compound	space group	experiment	functional	result
Rb2ScInO4	R-3m, No. 166	-	HSE	calculated smallest direct band-gap energy E_g,dir 4.19 eV
tetragonal YOF	-	YOF (R-3m): band gap = 7.2 eV (powder)	HSE	calculated smallest direct band-gap energy E_g,dir 6.88 eV
double perovskite Ba2ScTaO6	-	band gap = 4.66 eV (powder, diffuse reflectance)	HSE06+D3	calculated smallest direct band-gap energy E_g,dir 4.75 eV; density 7.31 g/cm³
VSbO4	P2_1/m, No. 11	-	HSE	calculated smallest direct band-gap energy E_g,dir 3.40 eV